Simulation summary

Formula; Symmetry; Case; Method; Volume [Å³/atom]; experimental value
BaTiCO; P3m1; -; PW91; 18.8; -
α-quartz GeO2; -; +1% biaxial strain in the (0001) plane; PBEsol; 13.8; unstrained GeO2 (P3221): volume = 13.53 Å³/atom (diffraction)